PBEsol run on MgLi3 (space group Pm-3m), substitutional lead on the lithium site (Pb_Li), site fraction 1/24 finished: density of states within about 0.4 eV of the Fermi energy = 0.437 states/eV per atom
r2SCAN run on Y2Co3Ge (space group P6_3/mmc), neutral yttrium vacancy (V_Y), supercell size: 36 atoms, reference: pure elements (remark: doubtful: the cells may be in different spin or electronic states, so their differences needn't come from the stated change) finished: formation energy = -1.76 eV
HSE06 run on La2ZnPtO6 (space group R-3), (11-20) surface plane, 5.7-Å-thick slab finished: theoretical energy gap = 2.04 eV
PET-MAD-S 1.6 (machine-learned potential) run on Hg6SeSTe4 (space group Cm) finished: bulk modulus B_0 = 42 GPa
r2SCAN run on ZrSe2 (space group C2/m) finished: Debye temperature derived from elastic moduli = 272.6 K
PBEsol run on MgV6P4 (space group P-6m2), Sb substituting for P (6-fold site), 1 in 12 finished: density of states within about 0.4 eV of the Fermi energy = 0.810 states/eV per atom
sX-LDA run on ZnSnO3 (space group C2) finished: theoretical energy gap = 2.27 eV; vs experiment: ZnSnO3 (R-3): optical gap = 3.7 eV (at an unstated temperature, by optical absorption)
WC run on MnAu3, (100) film, approximately 8 Å thick, with Pd on the outermost Au sites finished: net magnetic moment μ = 1.16 μB/atom